Calculated properties

LiAgP2S6 (C2), (010) biaxial strain, ε = -0.5%
functional: PBE
electron band mass: 1.50 m_e

Zn2Ga3AlO8 (R-3m), +1.5% biaxial strain in the (0001) plane
functional: PBEsol
electron band mass: 0.25 m_e

BaSrMn2O6 (P-6m2), -2.4% axial strain in the [1-100] direction
functional: PBE
remark: not the ground state; doubtful: the gap is so narrow that the bands may be inverted
electron band mass: 0.83 m_e

Na3LiS4 (P-3m1), (0001) in-plane biaxial strain of +2.4%, no out-of-plane cell relaxation
functional: vdW-DF-cx
electron band mass: 0.82 m_e

WMoS2Se2 (Pm)
functional: PBE+D3(BJ)
remark: doubtful
electron band mass: 0.55 m_e

cubic strontium titanium trioxide, under 4 GPa
functional: PBE
electron band mass: 0.53 m_e
experiment: SrTiO3 (Pm-3m): electron mass 1.5 mₑ (a cyclotron mass, at a low temperature, by quantum oscillations, on electron-doped single crystals)

WMoO6 (Cmcm), Cmcm order with 100% unlike pairs
functional: PBE
remark: doubtful
electron band mass: 0.28 m_e

Ga2AlPAs2 (Cm)
functional: PBEsol
electron band mass: 0.09 m_e

MgH4ZnO4 (P2/m)
functional: PBE+D3(BJ)
electron band mass: 0.38 m_e

SiGe3O8 (Immm), (001) biaxial strain, ε = -2%
functional: LDA
electron band mass: 0.34 m_e

h-BN (P63/mmc), +1.5% shear strain between [11-20] and [1-100]
functional: optB88-vdW
electron band mass: 0.55 m_e

Zn4SSe2Te (P3m1)
functional: PW91
electron band mass: 0.11 m_e

wurtzite aluminium nitride, +3% [11-20] uniaxial strain, lateral dimensions fixed
functional: PBEsol
electron band mass: 0.29 m_e

cubic sodium metatantalate
functional: WC
remark: doubtful
electron band mass: 0.39 m_e

Tl5Cl4I (P4/mmm)
functional: WC
remark: doubtful
electron band mass: 0.28 m_e

silver plumbite (Ag2PbO2) (C2/c), (001) biaxial strain, ε = -1.5%
functional: r2SCAN
electron band mass: 0.50 m_e

21R-SiC (R3m), +0.5% biaxial strain in the (11-20) plane
functional: GFN1-xTB (tight binding)
remark: doubtful
electron band mass: 0.59 m_e
experiment: unstrained SiC (phase not stated): electron mass 0.6 m_e

Cu2InGaO4 (C2/m), under 7.5 GPa
functional: AM05
electron band mass: 0.47 m_e

Cd6ZnS7 (Cm), +2.25% shear deformation between [100] and [010]
functional: PBEsol
electron band mass: 0.12 m_e

Sr2HfZrO6 (I4/m), (001) biaxial strain, ε = -0.8%
functional: LDA
electron band mass: 0.66 m_e

W2Se3S (Cm), (100) biaxial strain, ε = -3%
functional: PBE+D3(BJ)
remark: doubtful
electron band mass: 0.40 m_e

AgHg2GaS4 (Pmn21)
functional: r2SCAN
electron band mass: 0.09 m_e

HfSi7C8 (P3m1)
functional: AM05
electron band mass: 1.24 m_e

NaCuCl2 (R-3m), with the lattice vectors of NaCuBr2
functional: r2SCAN
electron band mass: 0.37 m_e